| compound | space group | case | lab value | method | remark | result |
|---|---|---|---|---|---|---|
| CGe13Si2 | P3m1 | +1% biaxial strain in the (0001) plane | - | GFN1-xTB (tight binding) | - | electronic density of states near the Fermi level (within about 0.4 eV) 0.135 states/eV per atom; energy difference ΔE with respect to the unstrained lattice 2.263 meV/atom; mean in-plane stress (negative in compression) 1.543 GPa |
| orthorhombic NbP | Pnma, orthorhombic | - | - | DFT (r2SCAN) | - | electronic density of states near the Fermi level (within about 0.4 eV) 0.473 states/eV per atom; G_Hill 102.6 GPa; Young's modulus (Voigt–Reuss–Hill average) 260.7 GPa; ν_VRH 0.271; aggregate compressional wave velocity VP 6.937 km/s; shear sound speed (polycrystalline) 3.890 km/s |
| Fe5Si7 | I4mm | - | - | MS-PBEl | - | electronic density of states near the Fermi level (within about 0.4 eV) 0.538 states/eV per atom; spin polarisation in the vicinity of the Fermi level -52.05 %; maximum local spin moment 1.268 Bohr magnetons |
| TiHf2NbO8 | Cm | - | - | DFT (r2SCAN) | doubtful: the average over energy may be far from the value at the Fermi level itself, and can even change the other way | electronic density of states near the Fermi level (within about 0.4 eV) 0.550 states/eV per atom |
| C12H16Cl2AgN4O8 | P-1 | - | - | SCAN+rVV10 | - | electronic density of states near the Fermi level (within about 0.4 eV) 0.066 states/eV per atom |
| β-NbPt₃ | - | at 15 GPa | - | revTPSS | - | electronic density of states near the Fermi level (within about 0.4 eV) 0.494 states/eV per atom |
| hexagonal BaMg₆Ag₄ | P-6m2, hexagonal | - | - | DFT (r2SCAN) | - | electronic density of states near the Fermi level (within about 0.4 eV) 0.516 states/eV per atom |
| monoclinic IrCo₂AgAl₄ | C2, monoclinic | - | - | hybrid DFT (HSE06) | - | electronic density of states near the Fermi level (within about 0.4 eV) 0.312 states/eV per atom |
| trigonal ordered PtSe₁.₂Te₀.₈ | P-3m1, trigonal | +0.75% uniaxial strain along [1-100] | - | HSE06+D3(BJ) | - | electronic density of states near the Fermi level (within about 0.4 eV) 0.271 states/eV per atom |
| NpGa3 | P4/mmm | +2.25% uniaxial strain along [110], other dimensions held | unstrained NpGa3 (Pm-3m): ordered moment = 1.56 μB (polycrystal, for Np, 237Np Mössbauer hyperfine field) | DFT (r2SCAN) | not the ground state | electronic density of states near the Fermi level (within about 0.4 eV) 0.596 states/eV per atom; maximum local spin moment 3.614 Bohr magnetons |
| monoclinic Pb₂Sn₃HgTe₆ | C2/m, monoclinic | -2.4% uniaxial strain along [010], other dimensions held | - | DFT (PBEsol) | - | electronic density of states near the Fermi level (within about 0.4 eV) 0.301 states/eV per atom; stress along the uniaxial loading direction (positive for tension) -2.131 GPa |
| monoclinic Ba₄TeSI₂ | P2/m, monoclinic | - | - | DFT (r2SCAN) | - | electronic density of states near the Fermi level (within about 0.4 eV) 0.466 states/eV per atom |